Calculated properties

Within DFT-LDA, MoZrN2 in P-6m2 (on the lattice of HfZrN2) is found to have a mean density of states in a window of roughly ±0.2 eV centred on EF of 0.674 states/eV per atom and a Fermi velocity averaged over the Fermi surface of 3.283 10⁵ m/s. TiVO₄ in I4̄m2 was studied in DFT-LDA (remark: doubtful: it includes the strain energy of another functional's geometry), where its heat of formation equals -3.0 eV per atom. Within DFT (PBE), rock-salt tin(II) telluride (remark: doubtful: the gap is so narrow that the bands may be crossed or inverted) is found to have a calculated lowest direct bandgap of 0.114 eV. In the lab, it shows a band gap of 0.18 eV (rock salt). Within DFT (PBE), W₂TiVO₈ in Pmmm (remark: doubtful) is found to have a mean density of states in a window of roughly ±0.4 eV centred on EF of 0.610 states/eV per atom. Within DFT (PBE), Ta2CuAl in Pmmm is found to have a mean density of states in a window of roughly ±0.2 eV centred on EF of 0.538 states/eV per atom, a Voigt–Reuss–Hill shear modulus of 67.43 GPa, an aggregate Young's modulus Y (VRH) of 178.2 GPa, a ħω_p (directional average) of 4.660 eV, a directionally averaged resistivity–mean free path product of 12.18 10⁻¹⁶ Ω m² and a VRH Poisson's ratio of 0.321. NaCoZr₂F₁₁ in C2/m was studied in PBE+U, where its a-axis lattice constant equals 9.212 angstrom, its b lattice parameter equals 6.792 angstrom, its cell length c equals 7.864 angstrom and its ∠(a, c) of the conventional cell equals 116.0 deg. Experiment gives it a = 9.037, b = 6.7, c = 7.725 Å (diffraction, on the paper's own axes). Within GW (G0W0 from PBE), TiZrS₄ in P3m1 (ε_[112̄0] = +1.5%, uniaxial) is found to have a calculated lowest direct bandgap of 1.407 eV. TaNbO₅ in Pmc2₁ ((010)-plane biaxial strain: +3%, cell clamped out of plane) was studied in RPBE (remark: doubtful), where its electron effective mass equals 1.04 mₑ. RuCo₃ in Cmmm was studied in MACE-MPA-0 (machine-learned potential), where its bulk elastic modulus equals 212 GPa. Within DFT (PBE), LiBeAs in P6₃/mmc (fixed LiBeSb cell) (remark: without LO-TO splitting) is found to have a highest-frequency Γ mode without LO–TO splitting of 407 cm⁻¹. SnSi₃ in Pmn2₁ (fixed GeSi₃ cell) was studied in DFT (PBE), where its average nearest-neighbour interatomic distance equals 2.329 angstrom and its mean distance between the tin site and the 4 closest atoms equals 2.502 angstrom. Within DFT (PBEsol), WMoN₂ in Amm2 is found to have a calculated bandgap energy of 0.0 eV. Within LAK, BaSnHf2O6 in P4/mmm is found to have a heat of formation of -3.2 eV per atom. corundum-type gallium(III) oxide ((0001) in-plane biaxial strain of +1.5%) was studied in DFT (PBEsol), where its (0001) out-of-plane strain equals -1.127 %. sodium sulphide in Fm3̄m (4 GPa) was studied in LDA+SOC, where its mean atomic volume equals 20 Å^3/atom. Experimentally, Na2S (Fm-3m) at ambient pressure has a volume of 23.39 Å³/atom (diffraction). Within DFT (PBEsol), LaBi₂ in Cmce is found to have a mean density of states in a window of roughly ±0.4 eV centred on EF of 0.449 states/eV per atom.